Computed values

* AuAgSn (P4/nmm): AM05 volume per atom 19.7 Å³/atom
* AlIn3P3Sb (Pm), -2.4% [100] uniaxial strain: LDA volume per atom 25.3 Å³/atom
* Au2ZnGeS4 (I-42m): PET-MAD-S 1.6 (machine-learned potential) volume per atom 21.0 Å³/atom
* PbBr2 (P3m1): rVV10 volume per atom 35.5 Å³/atom; vs experimental value: PbBr2 (Pnma): volume = 30.32 Å³/atom (diffraction)
* Sn2Si3 (Cm): r²SCAN volume per atom 25.3 Å³/atom
* Ag2HgSnS2TeSe (P1): r²SCAN volume per atom 27.5 Å³/atom
* SiO2 (P21/c), -1.5% biaxial strain in the (100) plane: MACE-MPA-0 (machine-learned potential) (remark: doubtful: the cells may differ in a second way, such as a distortion that only some of them made, so their differences needn't come from the stated change) volume per atom 15.3 Å³/atom; vs experimental value: unstrained SiO2 (P3221): volume = 12.58 Å³/atom (298 K, diffraction)
* ordered Sn0.5Ge0.5Se2 (Cmmm): r2SCAN+rVV10 volume per atom 25.4 Å³/atom
* SrIn2H2 (P-3m1): GGA-PBEsol volume per atom 18.8 Å³/atom
* WRuCu2 (Amm2): r²SCAN volume per atom 13.2 Å³/atom
* Ga2Al2PAs3 (P3m1): LDA volume per atom 21.7 Å³/atom
* T′-La2CuO4 (I4/mmm), +1% biaxial strain in the (110) plane: PET-MAD-S 1.6 (machine-learned potential) volume per atom 14.4 Å³/atom; vs experimental value: unstrained La2CuO4 (Cmce): volume = 13.63 Å³/atom (diffraction)
* Y6C2NO3 (C2/m): BLYP volume per atom 15.6 Å³/atom
* KVCl6 (F-43m): AM05 volume per atom 30.7 Å³/atom
* Al2NP (R3m), at 5 GPa: r²SCAN volume per atom 14.4 Å³/atom
* ordered AlP0.6As0.4 (Imm2), P = 2 GPa: PBEsol+D3 volume per atom 20.7 Å³/atom
* SbCu (P6_3/mmc): PET-OMat-S (machine-learned potential) volume per atom 19.7 Å³/atom
* ThCr2Si2-type LaPd2As2: GGA-PBEsol volume per atom 19.0 Å³/atom
* β-white phosphorus, P = 1.5 GPa: PET-MAD-S 1.6+D3(BJ) (machine-learned potential) volume per atom 23.1 Å³/atom; vs experimental value: P (P-1) at ambient pressure: volume = 26.47 Å³/atom (158 K, diffraction)
* LaPb3 (R-3m): HSE volume per atom 30.1 Å³/atom; vs experimental value: LaPb3 (Pm-3m): volume = 30.16 Å³/atom (diffraction)
* Cs2Li2Cd2Se3S (C2): r2SCAN+D3(BJ) volume per atom 27.3 Å³/atom
* ZrAuZnSn (Pmmm): r²SCAN volume per atom 19.0 Å³/atom
* La2Ni (I4/mcm): GGA-PBEsol volume per atom 25.3 Å³/atom
* Rh7Ga (Fm-3m): mBEEF volume per atom 13.5 Å³/atom
* ZrNbN2 (P-6): r²SCAN volume per atom 12.3 Å³/atom
* Nb3S2 (I4/mmm): r2SCAN+D3(BJ) volume per atom 16.9 Å³/atom
* AuHg2GaS4 (I-42m): GGA-PBEsol volume per atom 23.0 Å³/atom
* Pt2CuIn (Fm-3m): HSEsol volume per atom 15.1 Å³/atom
* InGaTe3 (Cmc21), +3% uniaxial strain along [100]: r2SCAN+D3(BJ) volume per atom 32.5 Å³/atom
* BaAs2InS4 (I222): HISS volume per atom 24.2 Å³/atom
* beryllium nitride (Be3N2) (P6_3/mmc), (0001)-plane biaxial strain: +2.4%: r²SCAN volume per atom 7.0 Å³/atom; vs experimental value: unstrained Be3N2 (Ia-3): volume = 6.75 Å³/atom (diffraction)
* GaAlPSb (Pmm2), (010)-plane biaxial strain: +1%: MS0 volume per atom 25.0 Å³/atom